DFT results

formula  symmetry  system  functional  remark  result  experimental value
Mg₃Y₃PdGa₂  #157  La_Y center, 1 out of 9  DFT (r2SCAN)  -  lattice parameter along the a axis 7.351 angstrom; lattice parameter c 4.338 angstrom; average of the 11 shortest interatomic distances from the doping site 3.295 angstrom; atomic volume change ΔΩ/Ω0 1.479 %  -
L12 Fe₃Ga  -  -  hybrid DFT (HSE06)  -  maximum atom-resolved spin moment 2.987 μ_B  Fe3Ga (Fm-3m): ordered moment = 1.7 μB (for Fe)
Ta2CoAl3  P63/mmc  (10-10) surface, 8.8 Å film  DFT-PBEsol  -  γ_surf 2.24 J/m2  -
CdZn₃Te₄  #1  v_Zn⁰ center (site 1 of 3), 32-atom supercell, elemental reference states  PET-OMat-S (machine-learned potential)  -  defect formation enthalpy ΔHf 2.12 eV  -
Mg2Zn5O7  C2/m  In substituting for Zn (site 1 of 3), 1 in 15  r2SCAN+D3(BJ)-ATM  doubtful  substitution energy 1.73 eV  -
Y₂Ni₄ZnAs₃  #115  Niᵢ⁰ center, 30-atom supercell, elemental reference states  hybrid DFT (HSE06)  doubtful: it includes the strain energy of another functional's geometry  defect formation enthalpy ΔHf 1.90 eV  -
TiIrZnGa  #216  -  WC  -  hole conductivity effective mass (directional harmonic mean) 0.483 m_0  -
CuCrO₂  #12  -  r2SCAN-L  -  maximum atom-resolved spin moment 2.710 μ_B  CuCrO2 (R-3m): ordered moment = 2.8 μB (for Cr, give or take 0.2, the largest moment of an elliptical helix, at 5 K, by neutron diffraction, on a single crystal)